According to r2SCAN meta-GGA, Hf2CN (R-3m) has a resistivity at 300 K of 10.9 μΩ cm. At the r2SCAN meta-GGA level, Lu4S5 (I4/m) shows a density of 7.45 g/cm³, an energy above competing phases of 5 meV/atom, a cohesive energy of 5.82 eV/atom and a states at Fermi level of 0.28 per eV per atom. According to HSE06 hybrid DFT, ordered AgBr0.25Cl0.75 (Pm-3m) has a computed band gap of 2.11 eV. According to r2SCAN+rVV10, Tl3AsSe3 (R3m) has a formation energy of -0.37 eV/atom. At the r2SCAN+rVV10 level, Pb2Bi2SiO4(PO4)2 (I2_12_12_1) shows a formation energy of -2.12 eV/atom. At the r2SCAN meta-GGA level, Mg2PdP (Fm-3m) shows a volume of 16.4 Å³/atom. At the r2SCAN meta-GGA level, CaMgSn2O6 (R3) shows a density of 5.40 g/cm³, an energy above competing phases of 25 meV/atom and a cohesive energy of 5.10 eV/atom. According to r2SCAN meta-GGA, AcGaGeO5 (Pbam) has a volume of 12.6 Å³/atom. According to r2SCAN meta-GGA, Cs2Na4WO6 (P-3m1) has a volume of 16.1 Å³/atom. At the r2SCAN+rVV10, for the best-conducting or the mean polarisation level, CsCu2S2 (Imm2) shows an energy of the lowest plasmon for the best-conducting or the mean polarisation of 1.72 eV. At the DFT (PBEsol) level, MgZrSi (Pnma) (wavelength: 633, thickness: 10) shows a chroma C* of 0.00, a share of sunlight that a flat surface absorbs of 46 %, a share of daylight that a film 10 nm thick passes of 23 % and a width of the hyperbolic range of photon energy of 0.00 eV. According to r2SCAN+rVV10, TiF2 (Fm-3m) has a formation energy of -3.25 eV/atom. At the r2SCAN meta-GGA level, Bi2TaO4(AsO4) (I-4) shows a volume of 13.1 Å³/atom. At the r2SCAN meta-GGA level, BaGe2 (P-3m1) shows a volume of 27.9 Å³/atom. When BaGe2 (I41/amd) is measured, the volume is 27.93 Å³/atom (diffraction). At the r2SCAN meta-GGA level, Na24BeTe7F12 (P3m1) shows a bulk modulus of 34 GPa. According to r2SCAN meta-GGA, Ba2TiNbO5S (P4mm) (wavelength: 633, thickness: 10) has a least plasma energy over polarisations of 0.09 eV, a width of the clear window above the lowest plasmon of 1.94 eV, a reflectance at 633 nm of 11 %, a plasmonic quality −ε1/ε2 at 633 nm of 0.00, a lightness L* of 43 and a redness a* of 0.00.